First-principles data

Calculations on HfFePd6 [P4/mmm, #123] with PET-OMat-S (machine-learned potential) (remark: not the ground state) yield an average volume per atom of 15.4 Å³ per atom.
With PET-OMat-S (machine-learned potential), we obtain for 2H-VTe2 [P63/mmc, #194] (remark: doubtful: it includes the strain energy of another functional's geometry) an E_f of -0.31 eV per atom.
With PBEsol+D3(BJ), we obtain for Cu2C2N2TeSe [P3m1, #156] a calculated energy gap of 1.36 eV.
With r2SCAN, we obtain for 9R Cu an average volume per atom of 11.4 Å³ per atom. When Cu (Fm-3m) is measured, the volume is 11.60 Å³/atom (diffraction).
Calculations on PdNiAuIn [Pmmm, #47] with PBEsol yield a Debye temperature from elastic wave velocities of 298.7 K.
Calculations on CsIBr2 [P63/mmc, #194] with WC yield a calculated Eg (direct) of 1.931 eV.
With r2SCAN, we obtain for 2H delafossite CuCrO2 (ε_biax = +1.5% in the (0001) plane) a net spin moment of 0.75 Bohr magnetons per atom.
With r2SCAN, we obtain for PtPdNi2SiGe3 [Pm] (-2.4% uniaxial strain along [001], other dimensions held) an average distance from each atom to its closest neighbor of 2.354 angstrom, a shortest Ge–X distance (X in the first shell) of 2.310 angstrom and a maximum first-shell Ge–neighbour separation r_max of 2.759 angstrom.
Calculations on Pt2NiAgCo8 [P2/m] (+2% uniaxial strain along [010]) with BEEF-vdW yield a net spin moment of 1.25 Bohr magnetons per atom.
Calculations on InMnGaCl6 [P312, #149] (ferromagnetic order) with PBEsol yield a highest spin moment of any atom of 4.278 μB.
Calculations on ScPb2TaO6 [P21/c, #14] with r²SCAN+rVV10 (remark: doubtful: it includes the strain energy of another functional's geometry) yield an E_f of -2.71 eV per atom.
Calculations on VTaSiC3 [P3m1, #156] ([1-100] axis strained by +1%, remaining dimensions unchanged) with LAK yield a near-Fermi-level density of states (DOS, window half-width ≈ 0.2 eV) of 0.415 states/eV per atom.
With r²SCAN+rVV10+SOC, we obtain for ZrTaSe2Te2 [P-3m1, #164] (P = 1 GPa) an average volume per atom of 25.5 Å³ per atom.
With r2SCAN, we obtain for K2AgAuSe2 [P-6m2, #187] an E_f of -0.80 eV per atom.
Calculations on CsRbCdFeH6 [P3m1, #156] with PET-OMat-S (machine-learned potential) (remark: without LO-TO splitting) yield a highest-frequency Γ mode without LO–TO splitting of 1642 cm-1.
With SevenNet-l3i5 (machine-learned potential), we obtain for Mo2Co5Ni [Amm2, #38] an E_f of -0.10 eV per atom.
Calculations on Cd2Zn4S5Te [P3, #143] (ε_biax = -3% in the (0001) plane) with GW (G₀W₀@HSE06) yield a calculated energy gap of 3.02 eV.
With LDA, we obtain for TiMnPd6 [P4/mmm] an E_f of -0.42 eV per atom.
Calculations on Cr2OSBr2 [Pmmn, #59] (P = 0.5 GPa) with HSE06 yield a net spin moment of 1.00 Bohr magnetons per atom.
With PBEsol, we obtain for W3Mo4 [Fmm2] (at 2 GPa) an average volume per atom of 15.4 Å³ per atom.
With PET-OMAD-S+D3(BJ) (machine-learned potential), we obtain for ordered AlP0.875As0.125 [Fmm2, #42] a bulk modulus B0 of 86 GPa.
Calculations on Sn5SSe8Te [P3m1] with rev-vdW-DF2 yield an E_f of -0.32 eV per atom.
Calculations on SnSSe [Ima2, #46] (Ima2 ordering, 57% unlike pairs) with r²SCAN+D3(BJ) yield a length of lattice vector a of 6.540 angstrom, a cell parameter along the b axis of 9.106 angstrom, a lattice constant c of 6.285 angstrom, a calculated density of 4.077 g/cm^3 and an average distance from each atom to its closest neighbor of 2.466 angstrom.
Calculations on YCu2P2Te2O4 [I4/mmm] with r²SCAN+D3(BJ) yield a near-Fermi-level density of states (DOS, window half-width ≈ 0.4 eV) of 0.233 states/eV per atom.